Computed values

According to optB88-vdW, Al_Si in Ge3Ni2Pd2Si [Pm, No. 6] (1 of 4 replaced) (remark: doubtful: it includes the strain energy of another functional's geometry) has a ΔE_sub of -0.63 eV. At the optB88-vdW level, a (11-20) film of ScBC (about 7 Å thick) shows a theoretical energy band gap of 0.00 eV. At the PBEsol level, Sn_Al (next to 2 Co and 6 Ni) in Al3CoNi2 [P-3m1, No. 164] (1 of 18 replaced) shows a mean density of states in a window of roughly ±0.4 eV centred on EF of 0.578 states/eV per atom. At the rSCAN level, a (100) film of TiGeSb (about 7 Å thick) shows a WF of 4.32 eV. According to r2SCAN, neutral V_Ir (site 2 of 2) in Ir2NiPtSi4 [Pm, No. 6] (32 atoms per supercell, pure elements as reference) (remark: doubtful: it includes the strain energy of another functional's geometry) has a formation energy E_f of 2.68 eV. According to PBE, the AlLiS2 (11-20) surface [P3m1, No. 156] (d_slab = 5.6 Å) has a conduction band minimum below the vacuum level of 3.57 eV. According to revTPSS, the c-BN (110) surface (d_slab = 7.7 Å) has a theoretical energy band gap of 2.51 eV. As measured, bulk BN (zinc blende, F-43m) has a band gap of 6.36 eV (8 K, luminescence excitation spectroscopy). According to HSE06@PBE, the (100) surface of HfO2 [P42/nmc] (12.6 Å film) has an ionization energy of 6.71 eV. At the HSE06 level, MoSe2Te2W [P3m1, No. 156] shows a theoretical max. energy gap near EF of 0.975 eV and a theoretical occupied-unoccupied gap of 0.975 eV. According to HSE06, TiSiO4 [P21] has a theoretical energy band gap of 5.88 eV. At the optB88-vdW level, NbSe2Te2W [P3m1, No. 156] shows a mean density of states in a window of roughly ±0.4 eV centred on EF of 0.458 states/eV per atom. At the r2SCAN level, neutral V_C in C3GeSi4 [P-43m, No. 215] (64 atoms per supercell, pure elements as reference) shows a formation energy E_f of -0.10 eV. At the rev-vdW-DF2 level, a sheet of SnO [Pmn21] (2 layers) shows a cleavage energy Ecl of 0.31 J/m^2. According to rev-vdW-DF2, CrPSe4 [C2/m, No. 12] has a ΔHf of -0.23 eV/atom. At the r2SCAN level, W substituting for V in Nb4V2C3 [C2/m] (25% W) shows a mean density of states in a window of roughly ±0.4 eV centred on EF of 0.452 states/eV per atom. According to PBE, the alpha-quartz GeO2 (0001) surface [P3_221, No. 154] (d_slab = 9.6 Å) has a surface energy σ of 0.50 J/m^2.